Calculations on Al2SnO5 (Cmcm, No. 63) with HSE06@PBE yield a theoretical bandgap of 4.95 eV. With WC, we obtain for a free-standing 2D crystal of Cd2PbBr6 a theoretical bandgap of 3.22 eV. Calculations on InGaO3 (R-3, No. 148) with HSE06@PBE yield a theoretical bandgap of 2.94 eV. When InGaO3 (β-Ga2O3 type, C2/m) is measured, the band gap is 3.3 eV (approximate). Calculations on w-boron nitride(11-20) surface (P6_3mc, No. 186) (slab thickness = 5.1 Å) with PBEsol yield a theoretical bandgap of 3.84 eV. In the lab, bulk BN (phase not stated) shows a band gap of 6.4 eV (300 K, indirect). Calculations on Ni2AsI (P-6m2, No. 187) with PBEsol yield a theoretical bandgap of 0.00 eV. Calculations on a (001) film of TaC (about 9 Å thick, with Ti for the outermost Ta) with PBEsol yield a theoretical bandgap of 0.00 eV. With HSE06@PBE, we obtain for the (001) surface of PtPdSe4 (P21/c) (8.9 Å film) a theoretical bandgap of 0.88 eV. With r²SCAN, we obtain for ScCuSi(10-10) surface (P-62m, No. 189) (slab thickness = 21.9 Å) a theoretical bandgap of 0.00 eV. Calculations on K4BePAs (R3m, No. 160) with HSE06 yield a theoretical bandgap of 1.64 eV. Calculations on antimony tritelluride (Sb2Te3) (Pnma, No. 62) with HSE06@PBE yield a theoretical bandgap of 0.68 eV. Measurements on Sb2Te3 (R-3m) find a band gap of 0.28 eV. Calculations on a (110)-oriented slab of potassium fluoride (KF) (~11 Å thick, outermost K replaced by Na) with HSE06 yield a theoretical bandgap of 6.49 eV. With HSE06, we obtain for ordered Ga0.5Al0.5N(11-20) surface (R3m, No. 160) (slab thickness = 6.3 Å) a theoretical bandgap of 3.23 eV. Calculations on the (001) face of molybdenum (Mo) (slab thickness = 6.3 Å) with r2SCAN+rVV10 yield a theoretical bandgap of 0.00 eV. In the lab, bulk Mo (Im-3m) shows a band gap of 0 eV (a metal, no gap). With HSE06@PBE, we obtain for rhombohedral sodium niobium oxide (R3c, No. 161) a theoretical bandgap of 4.63 eV. When NaNbO3 (Pbcm) is measured, the band gap is 3.4 eV (photoconductivity). Calculations on a (010)-oriented slab of PtAuSn8 (thickness ≈ 12 Å, indices referred to the ordered cell, Ge substituted for the outermost Sn) with PBE yield a theoretical bandgap of 0.00 eV. Calculations on ordered Hg0.5Zn0.5S(11-20) surface (P3m1, No. 156) (slab thickness = 6.0 Å) with HSE06@PBE yield a theoretical bandgap of 2.70 eV.